V3GeSe8, free-standing 2D crystal, both in-plane lattice constants changed by +2.4% by LDA (remark: doubtful) => DOS near EF (about ±0.2 eV) 0.524 states/eV per atom
niobium (Im-3m) by r²SCAN => volume per atom 18.3 A^3/atom; vs experiment: volume 18.07 Å³/atom (diffraction)